Calculated properties

At the GFN1-xTB (tight binding) level, In5Al2P2As5 in R3m (+2% uniaxial strain along [0001]) shows a volume of 25.6 Å³ per atom.
At the DFT (PBEsol) level, Ti₅C₂N₃ in R3̄m ((0001) biaxial strain, ε = -1%) shows an a-axis length of 2.969 Å, a c of 36.98 Å, a volumetric mass density of 5.391 g/cm³, an avg. NN distance rNN of 2.104 Å, a shortest Ti nearest-neighbour distance of 2.094 Å and a longest center-to-vertex distance in the Ti coordination polyhedron of 2.126 Å.
At the PBE+D3(BJ) level, TiF4 in I4/mmm shows a volumetric mass density of 3.177 g/cm³, an avg. NN distance rNN of 1.854 Å, an a-axis length of 3.913 Å and a mean distance between the titanium site and the 6 closest atoms of 1.900 Å. Experiment gives TiF4 (Pnma) a density of 2.798 g/cm³ (293.7 K).
At the DFT (PBE) level, tantalum niobium vanadium oxide (TaNb₂VO₁₀) in Pm shows a shortest Ta nearest-neighbour distance of 1.844 Å and a longest center-to-vertex distance in the Ta coordination polyhedron of 2.241 Å.
According to DFT (PBEsol), beta-K₂Hg₃Sn₂S₈ has a directionally averaged hole effective mass (harmonic mean) of 0.919 m_e.
At the DFT-LDA level, magnesium zinc oxide (Mg₂Zn₅O₇) in R3m (remark: doubtful: it includes the strain energy of another functional's geometry) shows a formation energy from the elements of -1.94 eV atom⁻¹.
According to DFT (r2SCAN), calcium cobalt manganese oxide (CaCo₃Mn₄O₁₂) in Im3̄ has a magnetization M of 1.05 μB per atom.
At the DFT (PBEsol) level, cobaltous fluoride in P4₂/mnm ((001) biaxial strain, ε = +1.6%) shows a volume of 11.5 Å³ per atom. In experiments on unstrained CoF2 (P42/mnm), the volume is 11.69 Å³/atom (diffraction).
According to DFT (PBEsol), monocalcium ferrite in Cmcm (+2% uniaxial deformation along [001]) has a theoretical band-gap energy of 0.00 eV. In the lab, CaFe2O4 (Pnma) shows a band gap of 1.9 eV (p-type).
At the DFT (PBE) level, Ba₂Zr₂N₃F₃ in P4mm ((001) biaxial strain, ε = -1%) shows an energy difference ΔE with respect to the unstrained lattice of 2.228 meV per atom and an average in-plane stress (tensile positive) of -1.968 GPa.
According to DFT (PBEsol), lead zirconate titanate 50/50 in Amm2 ((001) biaxial strain, ε = +1.5%) has a theoretical band-gap energy of 2.21 eV.
According to DFT (PBE), Y₂GeSiO₇ in Cm ((010) biaxial strain, ε = +1%) has a volume of 14.0 Å³ per atom.